PET-MAD-S 1.6 (machine-learned potential) run on InAuPdSn in P3m1 finished: isotropic shear modulus μ (Hill approximation) = 23.59 GPa, E_Hill = 65.06 GPa, stiffness matrix element C11 = 113.6 GPa, stiffness matrix element C12 = 96.47 GPa, stiffness matrix element C13 = 56.93 GPa, stiffness matrix element C33 = 157.3 GPa
PET-OMAD-S (machine-learned potential) run on hexagonal close-packed Ti finished: isotropic shear modulus μ (Hill approximation) = 47.73 GPa, E_Hill = 124.9 GPa, stiffness matrix element C11 = 174.6 GPa, stiffness matrix element C12 = 79.08 GPa, stiffness matrix element C13 = 68.98 GPa, stiffness matrix element C33 = 195.8 GPa [experiment: shear modulus 45 GPa, Young's modulus 116 GPa (hcp, 293 K), C11 162 GPa (hexagonal, single crystal, 298 K), C12 92 GPa (hcp), C13 69 GPa (hcp alpha, single crystal, ultrasonic), C33 180.7 GPa (single crystal)]
PET-OMAD-S (machine-learned potential) run on HfZr3N4 in P-6m2 finished: isotropic shear modulus μ (Hill approximation) = 146.7 GPa, E_Hill = 363.0 GPa, stiffness matrix element C11 = 433.0 GPa, stiffness matrix element C12 = 145.9 GPa, stiffness matrix element C13 = 115.3 GPa, stiffness matrix element C33 = 453.1 GPa
DFT-PBEsol run on NaLi2Rh3O6 in C2/m finished: isotropic shear modulus μ (Hill approximation) = 59.39 GPa, E_Hill = 154.5 GPa, highest Γ-point phonon frequency of the simulation cell = 571.6 cm^-1, mixing energy relative to NaRhO2 and LiRhO2 in the R-3m structure = 16.29 meV per atom, ν_VRH = 0.300, longitudinal sound velocity v_l (polycrystalline) = 5.791 km s⁻¹
PET-OMAD-S (machine-learned potential) run on Ge5C3 in P-43m finished: isotropic shear modulus μ (Hill approximation) = 87.67 GPa, E_Hill = 215.4 GPa, highest Γ-point phonon frequency of the simulation cell = 624.4 cm^-1, mixing energy relative to Ge and C in the Fd-3m structure = 564.8 meV per atom, ν_VRH = 0.228, Vickers hardness (empirical model) = 13.24 GPa
PET-OMAD-S (machine-learned potential) run on NaCl-type LiBr finished: isotropic shear modulus μ (Hill approximation) = 19.05 GPa, E_Hill = 47.12 GPa, stiffness matrix element C11 = 53.91 GPa, stiffness matrix element C12 = 17.80 GPa, stiffness matrix element C44 = 19.74 GPa, ν_VRH = 0.237 [experiment: shear modulus 15.06 GPa (rock salt, 295 K, Hill average of single-crystal elastic constants, ultrasonic pulse), Young's modulus 37.67 GPa (NaCl structure, polycrystal, 298 K, Voigt-Reuss-Hill average of single-crystal constants, from single-crystal elastic constants), C11 39.4 GPa (rocksalt), C12 18.8 GPa (single crystal, 298 K), C44 19.1 GPa (single crystal, 298 K), Poisson's ratio 0.253 (rock salt, 295 K, Hill average of single-crystal elastic constants, ultrasonic pulse)]
PET-OMAD-S (machine-learned potential) run on Ba4TeS3 in Pm-3m finished: isotropic shear modulus μ (Hill approximation) = 21.80 GPa, E_Hill = 55.53 GPa, highest Γ-point phonon frequency of the simulation cell = 152.3 cm^-1, mixing energy relative to BaS and BaTe in the Fm-3m structure = 70.11 meV per atom, ν_VRH = 0.274, longitudinal sound velocity v_l (polycrystalline) = 3.890 km s⁻¹
DFT-PBEsol run on Y3TiN4 in Pm-3m finished: isotropic shear modulus μ (Hill approximation) = 142.6 GPa, E_Hill = 342.1 GPa, highest Γ-point phonon frequency of the simulation cell = 507.1 cm^-1, ν_VRH = 0.200, longitudinal sound velocity v_l (polycrystalline) = 8.030 km s⁻¹, transverse sound velocity v_t of the polycrystalline aggregate = 4.919 km s⁻¹
DFT-PBEsol run on cubic K3Bi finished: isotropic shear modulus μ (Hill approximation) = 6.81 GPa, E_Hill = 17.40 GPa, stiffness matrix element C11 = 15.94 GPa, stiffness matrix element C12 = 11.54 GPa, stiffness matrix element C44 = 13.84 GPa
MACE-MPA-0 (machine-learned potential) run on TiIrAl in I4mm finished: isotropic shear modulus μ (Hill approximation) = 73.34 GPa, E_Hill = 192.3 GPa, stiffness matrix element C11 = 268.3 GPa, stiffness matrix element C12 = 136.7 GPa, stiffness matrix element C13 = 119.1 GPa, stiffness matrix element C33 = 244.2 GPa
PET-OMAD-S (machine-learned potential) run on antiperovskite La3InN in Pm-3m finished: isotropic shear modulus μ (Hill approximation) = 30.99 GPa, E_Hill = 80.44 GPa, stiffness matrix element C11 = 124.5 GPa, stiffness matrix element C12 = 37.23 GPa, stiffness matrix element C44 = 24.57 GPa, ν_VRH = 0.298
DFT-PBE run on rock-salt SrS finished: isotropic shear modulus μ (Hill approximation) = 32.38 GPa, E_Hill = 79.48 GPa, stiffness matrix element C11 = 108.2 GPa, stiffness matrix element C12 = 18.85 GPa, stiffness matrix element C44 = 26.05 GPa